First-principles data

Experiment gives Mg0.5Zn0.5O (alloy) a band gap of 4.5 eV (film). Within PBEsol0, ordered Mg0.5Zn0.5O (P-4m2) ((001) biaxial strain, ε = -3%) is found to have a calculated E_gap of 4.41 eV.

hexagonal GeO2 was studied in GGA-PBEsol (remark: doubtful), where its mean NN distance equals 1.769 Å.

intermetallic IrPtCo2Cu2 (P3m1) (+0.5% axial strain in the [0001] direction) was studied in LDA, where its density of electronic states g(E) within roughly 0.4 eV on either side of the Fermi level equals 1.047 states/eV per atom, its DOS spin polarization near EF equals -42.15 % and its largest local magnetic moment (spin contribution) equals 1.684 μ_B.

Within GGA-PBE, intermetallic TiTaFe2 (Fm-3m) is found to have a net spin moment of 0.20 μ_B/atom.

When unstrained SnSe2 (P-3m1) is measured, the volume is 25.64 Å³/atom (diffraction). Within PBE+D3(BJ), 1T-SnSe2 (P-3m1) (-0.75% axial strain in the [1-100] direction) is found to have a cell volume per atom of 25.5 Å^3/atom.

When GaAs (F-43m) is measured, the volume is 22.59 Å³/atom (diffraction). zinc-blende GaAs (F-43m) was studied in MACE-MPA-0 (machine-learned potential), where its cell volume per atom equals 23.6 Å^3/atom.

Pb2PTaO6 (Amm2) was studied in GGA-PBEsol (remark: without LO-TO splitting), where its highest optical phonon frequency at Γ equals 862 cm-1.

Within r²SCAN, a sheet of MoTe2 (+1.5% uniaxial strain in its plane, at right angles to a shortest lattice vector) is found to have a calculated E_gap of 0.00 eV.

GeTe (Ibam) was studied in rev-vdW-DF2, where its energy difference ΔE vs. the rock salt (B1) structure equals 161.8 meV atom⁻¹.

Within LDA, a sheet of FePTe3 is found to have a valence band maximum below the vacuum level of 4.93 eV.

Within PBE+U, CsRbVF5 (cesium rubidium vanadium fluoride) (Cmcm) is found to have an enthalpy of formation of -3.13 eV atom⁻¹.

Within GGA-PBEsol, Sc2SnHfO6 (scandium tin hafnium oxide) (R-3) (pressure: 3 GPa) is found to have a directionally averaged hole effective mass (harmonic mean) of 1.595 mₑ.

intermetallic RhCo4 (R-3m) (+1.5% axial strain in the [0001] direction) was studied in GGA-PBEsol, where its net spin moment equals 1.44 μ_B/atom.

Within GGA-PBEsol, Mg2Pd3O8 (magnesium palladium oxide) (P63mc) (remark: without LO-TO splitting) is found to have a highest optical phonon frequency at Γ of 664 cm-1.

Within SCAN, spinel CdAl2S4 (remark: doubtful) is found to have a directionally averaged hole effective mass (harmonic mean) of 0.458 mₑ.

Experimentally, GeZrO4 (I41/a) has a highest zone-centre phonon of 802 cm⁻¹ (powder, Raman spectroscopy). GeZrO4 (Cmmm) was studied in r²SCAN (remark: without LO-TO splitting), where its highest optical phonon frequency at Γ equals 806 cm-1.